Computed values

| Compound | Symmetry | System | Theory | Calculated smallest direct gap [eV] | observed |
|---|---|---|---|---|---|
| Cs2AgInCl6 double perovskite | Fm-3m | - | HSE06@PBE | 2.256 | - |
| tetragonal In2GaP2As | I-4m2 | - | mBJ | 1.417 | - |
| rock-salt CaS | Fm-3m | at 3 GPa | GW (G₀W₀@PBE) | 4.831 | CaS (Fm-3m) at ambient pressure: smallest direct gap = 5.34 eV |
| AlSb | F-43m | +3% uniaxial strain along [001], other dimensions held | HSE06 | 2.042 | AlSb (F-43m): smallest direct gap = 2.22 eV (single crystal, 300 K, p-type, electroreflectance) |